First-principles data

SevenNet-0 (machine-learned potential) gives ordered SnZr0.5Ti0.5O3 in P4mm an atomic volume of 14 Å^3/atom.
GFN1-xTB (tight binding) predicts that NiSi2 in Fm-3m (+3% uniaxial strain along [001]) has an atomic volume of 15 Å^3/atom. When unstrained NiSi2 (Fm-3m) is measured, the volume is 13.17 Å³/atom (diffraction).
DFT-LDA gives stishovite (SiO2) in P42/mnm (+2.4% uniaxial strain along [110]) an atomic volume of 8 Å^3/atom. As measured, unstrained SiO2 (P42/mnm) has a volume of 7.77 Å³/atom (diffraction).
GGA-PBEsol predicts that WGeSi in Cm (-3% uniaxial strain along [010]) has an atomic volume of 14 Å^3/atom.
CHGNet 0.3.0 (machine-learned potential) predicts that SnGe9Si2 in P3m1 (-1.2% biaxial strain in the (0001) plane) has an atomic volume of 24 Å^3/atom.
SevenNet-0 (machine-learned potential) predicts that GeSi3O8 in Cmmm (+2.4% biaxial strain in the (001) plane) has an atomic volume of 9 Å^3/atom.
r²SCAN predicts that Li2GeO3 in Cmc21 (+0.5% biaxial strain in the (010) plane) has an atomic volume of 11 Å^3/atom. When unstrained Li2GeO3 (Cmc21) is measured, the volume is 10.66 Å³/atom (diffraction).
PET-OMAD-S (machine-learned potential) predicts that PbPd2ZrCa in Cmmm (at 2 GPa) has an atomic volume of 20 Å^3/atom.
GGA-PBEsol gives SnScLa in I4/mmm an atomic volume of 28 Å^3/atom.
SevenNet-l3i5 (machine-learned potential) gives RuMoSr2Ba2O8 in Amm2 (+1% biaxial strain in the (001) plane) an atomic volume of 16 Å^3/atom.
GGA-PBEsol predicts that LaYAu2Bi4 in P4mm has an atomic volume of 26 Å^3/atom.
GGA-PBE predicts that L12 Ni3Pt (at 4 GPa) has an atomic volume of 12 Å^3/atom.
rigid-ion Morse (force field) gives ordered Mg0.375Zn0.625O in P3m1 (+2% uniaxial strain along [1-100]) an atomic volume of 12 Å^3/atom.
LAK predicts that ordered Sn0.5Si0.5O2 in P2 has an atomic volume of 14 Å^3/atom.
CHGNet 0.3.0 (machine-learned potential) gives SrInVO4 in I4mm an atomic volume of 14 Å^3/atom.
PET-OMat-S (machine-learned potential) predicts that TiSrO2Se in Pmm2 (at 2.5 GPa) has an atomic volume of 18 Å^3/atom.
GGA-PBE predicts that PbSb in Fm-3m has an atomic volume of 32 Å^3/atom.
GFN1-xTB (tight binding) gives BP in P63/mmc an atomic volume of 16 Å^3/atom. Experiment gives BP (F-43m) a volume of 11.77 Å³/atom (diffraction).
revPBE predicts that GeSb2Se4 in I-4m2 (at 4 GPa) has an atomic volume of 26 Å^3/atom.
GGA-PBE gives ordered AlP0.5As0.5 in R3m (at 0.5 GPa) an atomic volume of 22 Å^3/atom.
rev-vdW-DF2 gives WMoS4 in P-6m2 (at 4 GPa) an atomic volume of 17 Å^3/atom.
SevenNet-l3i5 (machine-learned potential) predicts that ordered Mg0.5Cd0.5S in P3m1 has an atomic volume of 25 Å^3/atom.
GGA-PBE gives BaCdBiF in P4/nmm an atomic volume of 28 Å^3/atom.
GGA-PBE gives L10 FePd in P4/mmm (spins ferromagnetic) an atomic volume of 14 Å^3/atom.